Q: What does SevenNet-l3i5 (machine-learned potential) give for MgIr₂Sn₂ (No. 164)?
A: The bulk modulus is 121 GPa.

Q: What does MACE-MPA-0 (machine-learned potential) give for RhPd (No. 141)?
A: The volume is 14.7 Å³/atom.

Q: What does PBEsol+D3 give for C₂Cl₄N₃P (No. 63) (at a pressure of 1 GPa)?
A: The calculated band gap is 3.58 eV.

Task: estimate the BLYP result for NbPtCu₄ (No. 216).
Answer: density of states within about 0.2 eV of the Fermi level 0.591 states/eV per atom

Q: What does hybrid DFT (HSE06) give for Zn4Si3GeO12 (P-1) (at 7.5 GPa)?
A: The calculated smallest direct gap is 5.652 eV.

Task: estimate the DFT-PBEsol result for Cr₆FePt₅ (No. 71) (remark: doubtful).
Answer: volume 12.7 Å³/atom

Q: What does DFT (LDA) give for CaCrRh₂ (No. 123)?
A: The volume is 15.2 Å³/atom.

Task: estimate the rev-vdW-DF2 result for HfZr₃STe₇ (No. 156).
Answer: volume 28.9 Å³/atom

Q: What does DFT (r2SCAN) give for Hf3V4N7 (C2/m) (on the lattice of Hf3Nb4N7)?
A: The mean distance to the nearest neighbour is 2.089 Å and the mean distance from the V site to its 6 nearest neighbours is 2.263 Å.

Q: What does r²SCAN+rVV10 give for HCl (No. 107) (at a pressure of 1.5 GPa)?
A: The density is 1.847 g/cm³, the mean distance to the nearest neighbour is 1.285 Å and the shortest distance from H to another atom is 1.285 Å.
When HCl (solid) at ambient pressure is measured, the density is 1.503 g/cm³ (78 K).

Q: What does MS-B86bl give for TiTa₂Cu (No. 99)?
A: The volume is 16.1 Å³/atom.

Task: estimate the hybrid DFT (HSE06) result for pyrochlore Bi₂Sn₂O₇ (No. 227).
Answer: calculated smallest direct gap 4.242 eV

Task: estimate the DFT (r2SCAN) result for Pt₅Cu₃ (No. 166).
Answer: formation energy -0.17 eV/atom

Task: estimate the DFT-PBEsol result for Nb₆MnMg (No. 200) (-2.4% strain applied along the [111] axis).
Answer: volume 16.7 Å³/atom

Task: estimate the evGW0@r²SCAN result for CSe₂ (No. 60).
Answer: calculated smallest direct gap 4.944 eV

Q: What does MACE-MPA-0 (machine-learned potential) give for Sc₅Sb₄Se (No. 71) (remark: without LO-TO splitting)?
A: The highest zone-center phonon is 217 cm-1.

Q: What does GW (G0W0@HSE06) give for CsNa2TaSe3O (Cm) (at 3 GPa)?
A: The calculated band gap is 4.63 eV.

Task: estimate the vdW-DF2 result for Sr₃NiO (No. 221).
Answer: Poisson's ratio (Hill average) 0.277, longitudinal speed of sound in a polycrystal 4.071 km/s, transverse speed of sound in a polycrystal 2.262 km/s and elastic Debye temperature 248.9 K

Task: estimate the mTASK result for GdOH (No. 166) (biaxially strained by +3% in the (0001) plane, cell otherwise fixed).
Answer: largest spin moment on one atom 6.780 μB

Task: estimate the OFR2 result for InScN2 (P-3m1).
Answer: electron effective mass 0.17 m_e

Task: estimate the SG4 result for ZnPo (P63mc).
Answer: volume 30.9 Å³/atom
In experiments on ZnPo (F-43m), the volume is 31.39 Å³/atom (diffraction).

Q: What does DD-RSH-CAM give for K₇AgO₄ (No. 44)?
A: The calculated smallest direct gap is 2.717 eV.

Task: estimate the DFT-PBEsol result for LaSnO2Br (Cm).
Answer: formation energy -2.36 eV/atom

Task: estimate the PET-OMat-S (machine-learned potential) result for Co₃CuAl₃ (No. 160) (-1.5% strain applied along the [0001] axis).
Answer: energy relative to the unstrained cell 2.201 meV/atom and uniaxial stress, positive in tension -3.662 GPa